HSEsol predicts that MoW3S8 (Imm2) (remark: doubtful: the step to a band edge, which was taken from another method's bands, may not hold here) has a computed widest gap near the Fermi level of 1.454 eV and a computed gap between filled and empty levels of 1.454 eV. Measurements on Mo0.25W0.75S2 (alloy, P63/mmc) find a band gap of 2.27 eV (1 layer, 300 K, scanning tunnelling spectroscopy).